Computed values

crystal & space group & method & remark & result & measured \\
\hline
Mn2Lu2O5 & Cmcm, No. 63 & r2SCAN+U & - & magnetization M 0.00 Bohr magnetons per atom & - \\
Mn2Cs15O3 & P-6, No. 174 & r²SCAN & - & site magnetic moment (max.) 3.49 μB; magnetisation μ0M 0.00 T; absolute DOS spin polarization at EF 0.0 %; energetic preference for ferromagnetism over the lowest-lying alternative ordering -55 meV per magnetic atom & - \\
CsCuMnF5 & Imma & r2SCAN+U & - & mean atomic volume 16.4 Å³/atom & - \\
NiCeGe & P63/mmc, No. 194 & r²SCAN & - & formation energy from the elements -0.75 eV per atom & - \\
LaKO2 & I41/amd, No. 141 & HSE & - & computed band gap 4.72 eV & - \\
FeBaKH6 & F-43m, No. 216 & r²SCAN & the magnetic order is undecided & magnetization M 0.11 Bohr magnetons per atom & - \\
Nb2La2SrO9 & R32, No. 155 & r²SCAN & the crystal is unstable & −ΔE_rxn with Si(s) 3.13 eV per Si atom & - \\
GaTcI3Cl4 & P21/m & r2SCAN+rVV10 & - & formation energy from the elements -0.80 eV per atom & - \\
BiB2AsO6 & R3, No. 146 & HSE & - & mean atomic volume 13.8 Å³/atom & - \\
RaHfF6 & Fm-3m & PBE0 & - & mean atomic volume 25.7 Å³/atom & - \\
Cs2S & Fm-3m, No. 225 & a learned potential, at 300 K with vibrations, on a structure that the potential relaxed and DFT didn't & - & volume at 300 K from a machine-learned potential including vibrational effects 44.39 Å³/atom & Cs2S (Pnma): volume = 39.93 Å³/atom (diffraction) \\
PtPdBr4 & C2/c, No. 15 & r2SCAN+rVV10 & - & theoretical density 6.76 g/cm3; energy relative to the most stable decomposition products 0 meV per atom; energy of cohesion 3.10 eV per atom & - \\